Computed values

Formula, Space group, Case, Functional, Remark, Result, experiment
Cd2 Mg2 Se3 Te1, C2, "point defect Cl_Se (site 2 of 2), site fraction 1/12", DFT (LDA), doubtful: it includes the strain energy of another functional's geometry, ΔE_sub 0.4 eV, -
LiMgN, F-43m, "(110) surface, 5.3 Å film", TASK, -, calculated smallest direct gap 2.508 eV, "bulk LiMgN (alloy, Fm-3m): band gap = 3.2 eV (photoacoustic spectroscopy)"
K1 O3 Ta1, C2/m, "point defect Hf_Ta, site fraction 1/6", DFT (PBEsol), doubtful: two programs disagree under PBEsol, ΔE_sub 1.1 eV, -
Al3 Cu1 Ge2 Mg3, P6̄2m, "(101̄0) slab, 11.6 Å thick", DFT (LDA), doubtful: it includes the strain energy of another functional's geometry, surface formation energy 0.9 J/m2, -